Formula & Symmetry & System & Functional & Remark & Result & lab value \\
\hline
hcp Mg & P63/mmc & - & DFT-r2SCAN & - & a-axis length 3.171 Å; c-axis lattice parameter 5.148 Å & a = 3.209, c = 5.21 Å (298 K) \\
Ca4La & R-3m, rhombohedral & neutral vacant lanthanum site, 35-atom cell & DFT-HSE06 & - & electronic density of states near the Fermi level (within about 0.4 eV) 0.995 states/eV per atom & - \\
TiBr2Cl & Ama2 & - & optPBE-vdW & doubtful & spin polarization ratio near the Fermi energy 21.43 % & - \\
Ti4VN4 & I4/m, tetragonal & niobium incorporated on the vanadium sublattice, 1 in 4 & DFT-r2SCAN & doubtful: it includes the strain energy of another functional's geometry & ΔE_sub 0.12 eV & - \\
MgY2CoO6 & R-3 & (11-20) surface, 10.8 Å film & DFT-PBEsol & - & surface energy 1.28 J/m² & - \\
ZrTa2AlC2 & P63/mmc & - & DFT-r2SCAN & - & a-axis length 3.164 Å; c-axis lattice parameter 19.27 Å & - \\
Ta3Mo & Immm, orthorhombic & neutral vacant tantalum site (site 2 of 2), 36-atom cell & DFT-HSE06 & - & electronic density of states near the Fermi level (within about 0.4 eV) 0.776 states/eV per atom & - \\
ordered Sc2Te0.5Se2.5 & C2, monoclinic & - & DFT-PBEsol & - & volume 24.4 Å3/atom & - \\
Al4P2AsSb & P3m1 & neutral Al vacancy (next to 1 As and 3 Sb), 72-atom cell & DFT-HSE06 & - & largest on-site spin moment 0.165 μB & - \\
Sc4CoCu3 & P4/mmm, tetragonal & - & DFT-r2SCAN & - & electronic density of states near the Fermi level (within about 0.4 eV) 0.653 states/eV per atom; spin polarization ratio near the Fermi energy 3.60 %; largest on-site spin moment 1.300 μB & - \\
Pd4Te & Fdd2, orthorhombic & - & optPBE-vdW & - & electronic density of states near the Fermi level (within about 0.4 eV) 0.680 states/eV per atom & - \\
Ti4VGe3 & I4/mcm, tetragonal & - & DFT-PBEsol & - & volume 15.0 Å3/atom & - \\
Ti2InN & R3m & neutral In vacancy, 28-atom cell & DFT-HSE06 & - & electronic density of states near the Fermi level (within about 0.4 eV) 0.454 states/eV per atom & - \\
ordered In0.75Ga0.25Se & Pm, monoclinic & two-dimensional crystal, 2 layers & DFT (LDA) & doubtful & CBM depth below vacuum 4.80 eV & - \\
(100)-oriented BaAlSiF surface & P4/nmm, tetragonal & 12.6 Å film & DFT-r2SCAN & - & mean nearest-neighbor separation 2.535 Å; film thickness measured between the outermost atomic centers 10.82 Å; minimum nearest-neighbour distance 2.430 Å & - \\
Hf2ScPdCu2Zn3 & Amm2, orthorhombic & - & DFT-r2SCAN & - & electronic density of states near the Fermi level (within about 0.4 eV) 0.673 states/eV per atom & - \\
PtCuAl4 & C2/m, monoclinic & neutral platinum-on-aluminum antisite defect (next to 1 Cu and 3 Pt), 36-atom cell, from the pure elements & mBEEF & doubtful: it includes the strain energy of another functional's geometry & E_form 0.72 eV & - \\
Rb2VCl4Br2 & I4/mmm & Ba substituting for Rb, 1 in 8 & DFT-r2SCAN & doubtful: the cells may be in different spin or electronic states, so their differences needn't come from the stated change & change in cell volume per atom -0.621 % & - \\
(001)-oriented CaZnAs surface & C2/m, monoclinic & 12.7 Å film & r2SCAN+SOC & doubtful: it includes the strain energy of another functional's geometry & surface energy 0.49 J/m² & - \\
(110)-oriented ordered Ga0.5Al0.5Sb surface & I-42d, tetragonal & 13.0 Å film & HISS+SOC & - & IP 5.14 eV & - \\
(010)-oriented Si surface & P2_1/m, monoclinic & 7.7 Å film, hydrogen-capped & DFT (LDA) & - & CBM depth below vacuum 3.31 eV & - \\
KFeAs & P4/nmm & - & DFT-r2SCAN & - & magnetic moment per atom 0.67 μB/atom & - \\
(110)-oriented ordered W0.5Mo0.5Si surface & P4mm, tetragonal & 8.9 Å film & MS-PBEl & doubtful: it includes the strain energy of another functional's geometry & surface energy 2.37 J/m² & - \\
PdAu3In3Sn3 & P3m1, trigonal & neutral vacant indium site (next to 1 Au, 3 Pd and 6 Sn), 30-atom cell & DFT-HSE06 & doubtful & electronic density of states near the Fermi level (within about 0.4 eV) 0.328 states/eV per atom & - \\
Sr4Li4Cu3AgO8 & Pm, monoclinic & - & DFT-r2SCAN & - & E_form -1.86 eV atom⁻¹ & - \\
MgSc4Ag5 & P4/mmm & (110) surface, 9.4 Å film & DFT (LDA) & doubtful: it includes the strain energy of another functional's geometry & surface energy 1.28 J/m² & - \\
KP2BiS6 & P2_1, monoclinic & bromine incorporated on the sulfur sublattice (site 2 of 6), 1 in 24 & DFT-PBEsol & doubtful: it relaxed to a cell whose proportions differ from the given one's by over 8% & calculated largest energy gap near the Fermi level 1.416 eV; calculated energy of the lowest unoccupied state relative to the highest occupied state 0.266 eV & undoped KP2BiS6 (P21): band gap 2.3 eV (powder, 295 K, UV-vis diffuse reflectance) \\
Tb2NiAs2 & P6_3/mmc, hexagonal & copper incorporated on the nickel sublattice, 1 in 6 & DFT-PBEsol & - & a-axis length 4.063 Å; c-axis lattice parameter 14.04 Å; mean dopant-site bond length (CN = 3) 2.368 Å; change in cell volume per atom 0.515 % & - \\
Mg2Cd2TeSe3 & C2 & - & DFT-HSE06 & - & electron effective mass m* 0.17 m0 & - \\
Pt2NiCu9 & P-3m1, trigonal & iron incorporated on the platinum sublattice, 1 in 6 & MACE-MPA-0 (machine-learned potential) & - & ΔE_sub 1.19 eV & - \\
TaMoSe4 & - & antimony incorporated on the selenium sublattice (next to 3 Ta) in a sheet, 1 in 24 & r2SCAN+SOC & - & calculated largest energy gap near the Fermi level 0.772 eV; calculated energy of the lowest unoccupied state relative to the highest occupied state 0.000 eV & - \\
Ti3RhPt2 & P4/mmm, tetragonal & - & mBEEF & doubtful: it includes the strain energy of another functional's geometry & E_form -0.97 eV atom⁻¹ & - \\